Calculated properties

tetragonal VYbO₄ (I4₁/amd) by rev-vdW-DF2 → a 7.089 Å, cell length c 6.267 Å [lab value: a = 7.034, c = 6.243 Å (tetragonal)]
Cu3Au-type PbPd₃ by PBE → a 4.112 Å [lab value: a = 4.022 Å (ordered Cu3Au type)]
hexagonal Lu₅Si₃ (P6₃/mcm) by r2SCAN+D4 → a 8.169 Å, cell length c 6.110 Å [lab value: a = 8.21, c = 6.14 Å (Mn5Si3 type)]
cubic GeTe (Fm-3m) by PBE+D3 → a 5.924 Å [lab value: a = 6.012 Å (diffraction)]
cubic ZrO₂ (Fm-3m) by vdW-DF-cx → a 5.076 Å [lab value: a = 5.08 Å (fluorite)]
monoclinic WCaSr₂O₆ by PBE → a 5.795 Å, β 125.19 degrees [lab value: a = 5.77, b = 5.854 Å (powder X-ray diffraction, on the paper's own axes)]
scheelite-type MoBaO₄ (I4₁/a) by HSE06+D3 → a 5.566 Å, cell length c 12.615 Å [lab value: a = 5.56 Å (powder XRD)]
Cr5B3 (I4/mcm) by PBEsol → a 5.386 Å, cell length c 9.858 Å [lab value: a = 5.473 Å (tetragonal)]